{"compound": "Ag₄GeSe₂S₂", "space_group": "P4̄2₁m", "method": "DFT-LDA", "remark": "doubtful", "near-Fermi-level density of states (DOS, window half-width ≈ 0.4 eV) [states/eV per atom]": 0.079}
{"compound": "WZrS₂Se₂", "space_group": "Pm", "method": "r2SCAN meta-GGA", "near-Fermi-level density of states (DOS, window half-width ≈ 0.4 eV) [states/eV per atom]": 0.471}
{"compound": "RbFe₂S₃", "space_group": "Cmcm", "system": "+1.6% uniaxial strain along [100], other dimensions held", "method": "r2SCAN meta-GGA", "near-Fermi-level density of states (DOS, window half-width ≈ 0.4 eV) [states/eV per atom]": 0.571, "spin polarization around the Fermi energy [%]": 44.71, "maximum local spin moment [μB]": 2.277}
{"compound": "ordered NbW₀.₅Mo₀.₅S₄", "space_group": "Cm", "system": "-4.5% uniaxial strain along [001], other dimensions held", "method": "DFT-LDA", "remark": "doubtful", "near-Fermi-level density of states (DOS, window half-width ≈ 0.4 eV) [states/eV per atom]": 0.453}
{"compound": "rubidium-intercalated graphite (RbC₈)", "system": "-2.25% uniaxial strain along [010], other dimensions held", "method": "DFT (PBE)", "remark": "doubtful", "near-Fermi-level density of states (DOS, window half-width ≈ 0.4 eV) [states/eV per atom]": 0.188}
{"compound": "Ni₆GeSi₅", "space_group": "Pmm2", "method": "r2SCAN meta-GGA", "near-Fermi-level density of states (DOS, window half-width ≈ 0.4 eV) [states/eV per atom]": 0.264}
{"compound": "BaPtSi", "space_group": "P213", "method": "r2SCAN meta-GGA", "near-Fermi-level density of states (DOS, window half-width ≈ 0.4 eV) [states/eV per atom]": 0.251}
{"compound": "W2Mo2GeSi7", "space_group": "P4mm", "system": "+1.2% biaxial strain in the (001) plane", "method": "revTPSS", "near-Fermi-level density of states (DOS, window half-width ≈ 0.4 eV) [states/eV per atom]": 0.117}
{"compound": "CoPdNi₂Si₈", "space_group": "Cm", "system": "+1.6% biaxial strain in the (001) plane", "method": "DFT-LDA", "near-Fermi-level density of states (DOS, window half-width ≈ 0.4 eV) [states/eV per atom]": 0.230}
{"compound": "gamma-iron(II) orthosilicate", "method": "DFT (PBEsol)", "near-Fermi-level density of states (DOS, window half-width ≈ 0.4 eV) [states/eV per atom]": 0.407, "spin polarization around the Fermi energy [%]": -99.52, "maximum local spin moment [μB]": 3.564, "lab value": "Fe2SiO4 (Pnma): ordered moment 4.41 μB (single crystal, for Fe, single-crystal neutron diffraction)"}
{"compound": "KNb₄O₅F", "space_group": "P4/mmm", "system": "+5.4% shear strain between [100] and [001]", "method": "r²SCAN+rVV10", "near-Fermi-level density of states (DOS, window half-width ≈ 0.4 eV) [states/eV per atom]": 0.205}
{"compound": "Fe₂CoPt", "space_group": "Amm2", "method": "AM05", "near-Fermi-level density of states (DOS, window half-width ≈ 0.4 eV) [states/eV per atom]": 1.050, "spin polarization around the Fermi energy [%]": -52.07, "maximum local spin moment [μB]": 2.791}